## C15 Laves phase BaRh2, (111) face, differently terminated
PBE results
surface energy: 0.77 J/m2

## BaCeAs2 (R-3m), (10-17) face
r²SCAN+rVV10 results
surface energy: 0.84 J/m2

## Ca5Pd2Si (I4/mcm)
r²SCAN results
calculated band gap: 0.00 eV

## lime (CaO)
PBE0 results
volume: 13.8 Å³/atom
expt.: volume = 13.95 Å³/atom (298 K, diffraction)

## AcGaSi (Pmma)
r²SCAN results
calculated band gap: 0.00 eV

## CsCu2NbTe4 (Pma2)
HSE06 results
calculated least direct gap: 1.85 eV

## ZrP2S7 (Fddd)
r²SCAN+rVV10 results
net moment: 0.00 μB/atom

## Si:Ga ([Ga] = 10^19.71 cm⁻³) grown at 1200 °C
r²SCAN results
remark: in holes, at the solubility limit
log10 of the doping limit per cm³: 20.51

## ZnGaAsBr (P63/mmc)
r²SCAN+rVV10 results
energy of formation: -0.51 eV/atom

## ZrMoRu2As2 (P21/m)
r²SCAN results
density: 9.59 g/cm³
energy above competing phases: 44 meV/atom
cohesive energy: 5.50 eV/atom
states at Fermi level: 0.42 per eV per atom

## Si: the Si(001) surface with 3 F added, structure 29a366
PBEsol results
energy from the start: -0.75 eV

## ZnMo3S4 (P1), (100) face
r²SCAN+rVV10 results
surface energy: 0.57 J/m2